DFT (PBEsol) predicts that HfTaSi$_2$ in Immm, orthorhombic (on the lattice of TiTaSi2) has an average DOS within approximately ±0.2 eV of the Fermi level of 0.397 states/eV per atom and an average band velocity magnitude at E$_F$ of 6.834 10⁵ m/s.
GW (G0W0 from PBE) predicts that fluorite-type SiO$_2$ has a calculated direct band gap of 3.521 eV. As measured, SiO2 (P42/mnm) has an optical gap of 8.75 eV (single crystal, 290 K, optical absorption threshold).
MACE-MPA-0 (machine-learned potential) predicts that Mg$_3$PdCu$_8$ in P$\bar{4}$m2, tetragonal has a bulk modulus of 96 GPa.
DFT-LDA gives Al$_2$Ga$_2$N$_3$As in Cm, monoclinic a formation energy per atom of -0.73 eV atom⁻¹.
r2SCAN meta-GGA gives CoTi$_2$ in Fm$\bar{3}$m, cubic an average DOS within approximately ±0.2 eV of the Fermi level of 0.885 states/eV per atom.
DFT (PBEsol) predicts that Na$_3$Cl$_2$Br in P$\bar{6}$m2, hexagonal (-1.5% biaxial strain in the (0001) plane) has an a of 3.885 Å, a lattice parameter c of 10.58 Å, a mass per unit volume of 2.640 g/cm3, a mean nearest-neighbour (NN) spacing of 2.829 Å, a shortest bond length from Cl to its first coordination sphere of 2.804 Å and a longest center-to-vertex distance in the Cl coordination polyhedron of 2.854 Å.
DFT-LDA gives zinc-blende GaAs (+3% uniaxial strain along [110]) (remark: without LO-TO splitting) an ω$_{max}$(Γ) of 273 cm^-1. As measured, unstrained GaAs (F-43m) has a highest zone-centre phonon of 268.2 cm⁻¹ (far-infrared ellipsometry).
DFT (PBEsol) gives ferroelectric LiTaO3 in R3c (+0.75% biaxial strain in the (0001) plane) an a of 5.183 Å, a lattice parameter c of 13.72 Å, a mass per unit volume of 7.365 g/cm3, a mean nearest-neighbour (NN) spacing of 1.952 Å, a shortest bond length from Ta to its first coordination sphere of 1.925 Å and a longest center-to-vertex distance in the Ta coordination polyhedron of 2.058 Å. When unstrained LiTaO3 (R3c) is measured, a = 5.159, c = 13.745 Å (powder XRD). When unstrained LiTaO3 (trigonal, R3c) is measured, the density is 7.454 g/cm³ (298 K, X-ray density).
GW (G0W0 from PBE) gives SnSiO4 in Cmmm a calculated bandgap of 4.19 eV.
PBE+U predicts that Cu$_2$Mn$_5$Si$_4$O$_{14}$ in P$\bar{1}$, triclinic has an a of 5.685 Å, a b of 7.510 Å and a lattice parameter c of 8.160 Å.
HSE06@PBE gives ordered GaP$_{0.75}$As$_{0.25}$ in Amm2, orthorhombic a calculated bandgap of 1.91 eV. When GaP0.75As0.25 (alloy, F-43m) is measured, the band gap is 2.12 eV (300 K, indirect, single-crystal epitaxial film, optical measurement).
PET-OMat-S (machine-learned potential) predicts that ordered Nb$_{0.5}$Ta$_{0.5}$W in P4mm, tetragonal has a mean atomic volume of 17.1 Å³/atom.